First-principles data

Pt9Zr2Mg (P4/mmm, tetragonal), lattice fixed to that of MgTi2Pt9 by HSE06 hybrid DFT → near-Fermi-level density of states (DOS, window half-width ≈ 0.4 eV) 0.393 states/eV per atom
In7Ti (Fm-3m, cubic) by HSE06 hybrid DFT (remark: doubtful) → GH 5.23 GPa, isotropic Young's modulus in the Voigt–Reuss–Hill (VRH) scheme 15.23 GPa, elastic stiffness constant C44 2.27 GPa, Poisson's ratio (Hill) 0.455, polycrystalline longitudinal sound velocity 2.915 km s⁻¹, transverse elastic wave velocity in the polycrystal 0.837 km s⁻¹
L12 Co3Ti (Pm-3m, cubic), under uniaxial strain of +0.75% in the [111] direction by TASK (remark: doubtful) → net spin moment 0.7 μB per atom
C7H5Cl2NO2 (P-1, triclinic) by HSE06+D3(BJ) (remark: doubtful) → directionally averaged hole effective mass (harmonic mean) 4.190 m0
Co10TiNb (R-3, rhombohedral) by SevenNet-l3i5 (machine-learned potential) → formation energy per atom -0.1 eV per atom
Sn3Au3AgIn2 (P3m1, trigonal), applied [11-20]–[0001] shear of +6.75% by OFR2 → strain energy 4.588 meV/atom, shear stress τ 1.031 GPa
Ni2B (I4/mcm) by HSEsol → calculated bandgap 0.0 eV; vs lab value: band gap = 0 eV (metallic, no gap)
C26H34N4 (P-1), at 1 GPa by HSE06+D3 → calculated lowest direct band-gap energy E_dir 2.370 eV, directionally averaged hole effective mass (harmonic mean) 1.484 m0
Mo3WSe3Te5 (P3m1, trigonal), biaxial ε∥ = -1.5%, (0001) plane by HSE03 → calculated bandgap 0.5 eV
Cu2ScYTe4 (P2/m, monoclinic) by N12 → reflectance R at λ = 589 nm 39.66 %, n(589 nm) 3.381, imaginary part of the refractive index at 589 nm 1.795, n(193 nm) 1.630, imaginary part of the refractive index at 193 nm 2.088
Ga2Co2Ir2MnHf (P-4m2, tetragonal) by HISS → calculated bandgap 0.0 eV
C6F4I2 (P2_1/c, monoclinic) by optB88-vdW → calculated bandgap 3.0 eV
Ba2NiO2F2 (I4/mmm) by r2SCAN meta-GGA → atomic volume 17 Å³ per atom
Au3Mo4O12 (Im-3, cubic) by PET-OMat-S (machine-learned potential) → atomic volume 13 Å³ per atom
MnSrTeO6 (P312, trigonal) by TASK → net spin moment 0.3 μB per atom
CoHgC4N4Se4 (I-4, tetragonal), biaxial ε∥ = +0.8%, (001) plane by HSE06 hybrid DFT → conduction-band effective mass 5.02 m0
NiGe2 (Cmce, orthorhombic), biaxial ε∥ = -1%, (010) plane by r2SCAN meta-GGA → atomic volume 15 Å³ per atom
Zr2WVC4 (R-3m, rhombohedral) by DFT (PBEsol) → reflectance R at λ = 589 nm 47.30 %, n(589 nm) 3.178, imaginary part of the refractive index at 589 nm 2.582, n(193 nm) 2.163, imaginary part of the refractive index at 193 nm 2.323
SnSSe (P63mc), +3% biaxial strain in the (0001) plane by rev-vdW-DF2 → atomic volume 26 Å³ per atom
LiHSe (P-1, triclinic), lattice fixed to that of InHSe by rev-vdW-DF2 → average nearest-neighbor distance 1.810 angstrom, mean distance d_avg of the 4 nearest atoms from the Li site 2.426 angstrom
ScKSe2 (P3m1, trigonal) by RPA@r²SCAN (remark: doubtful: it includes the strain energy of another functional's geometry) → formation energy per atom -1.7 eV per atom
C2H7ClN4O5 (P21/c), at 2 GPa by HSE06+D3(BJ) → lowest q = 0 optical phonon frequency ν_opt (minus sign if imaginary) 59.85 cm^-1
Cd3Au4Zr2 (C2/m, monoclinic) by PET-MAD-S 1.6 (machine-learned potential) → bulk modulus B 106 GPa
Al4PtCo2 (R-3m, rhombohedral) by LAK (remark: doubtful: it includes the strain energy of another functional's geometry) → formation energy per atom -0.5 eV per atom
Mg2CdHgSeTe3 (Pm) by r2SCAN meta-GGA → directionally averaged hole effective mass (harmonic mean) 0.395 m0
GaCdCuS3 (Cc, monoclinic), P1-ordered, unlike-pair fraction 71% by DFT (PBEsol) → atomic volume 20 Å³ per atom
Cu5Ag2 (I4/mmm, tetragonal), initial space group I4/mmm by r2SCAN meta-GGA → lattice parameter along the a axis 2.785 angstrom, cell parameter along the c axis 23.71 angstrom, mass density 9.631 g/cc, average nearest-neighbor distance 2.537 angstrom, d_min(Ag–any atom) 2.709 angstrom
Bi2O2Se (I4/mmm, tetragonal), +1.5% strain along [100], no Poisson relaxation by r2SCAN meta-GGA (remark: doubtful: the result may have an error that comes from the set-up or the analysis) → conduction-band effective mass 0.18 m0; vs lab value: unstrained Bi2O2Se (I4/mmm): electron mass = 0.37 m_e (along c)
InGa2AlSb4 (Fmm2) by rSCAN (remark: doubtful: it includes the strain energy of another functional's geometry) → configurational energy (I-4 ordering taken as zero) 1.964 meV/atom
GaFe5 (P-3m1, trigonal) by BEEF-vdW → near-Fermi-level density of states (DOS, window half-width ≈ 0.2 eV) 0.732 states/eV per atom, spin polarization P close to the Fermi level -32.99 %, maximum local spin moment 2.463 μB
BiAgCuF8 (Cm, monoclinic), under uniaxial strain of -1.5% in the [100] direction by DFT (PBEsol) → net spin moment 0.1 μB per atom
C6H12AgN2O8 (P-1, triclinic) by mTASK (remark: doubtful: the average over energy may be far from the value at the Fermi level itself, and can even change the other way) → near-Fermi-level density of states (DOS, window half-width ≈ 0.4 eV) 0.097 states/eV per atom